| Formula | Symmetry | System | Functional | Volume [Å³ per atom] | experiment |
|---|---|---|---|---|---|
| V2Os | P-3m1 | - | SOGGA11 | 14 | - |
| In4GaP4As | I-4m2 | - | WC | 25 | - |
| LaYO3 | R-3 | +0.75% biaxial strain in the (11-20) plane | PBEsol | 16 | - |
| Nb2Hf2C3 | R3m | - | PBEsol | 13 | - |
| GeNS3 | R-3 | - | r²SCAN+rVV10 | 17 | - |
| Ti6Al2O | P-3m1 | at 9 GPa | LDA | 13 | - |
| CoTe | I-4m2 | - | optB86b-vdW | 22 | - |
| CO2 | Pbcn | at 8 GPa | PET-OMAD-S+D3(BJ) (machine-learned potential) | 10 | CO2 (Pa-3) at ambient pressure: volume = 14.82 Å³/atom (150 K, diffraction) |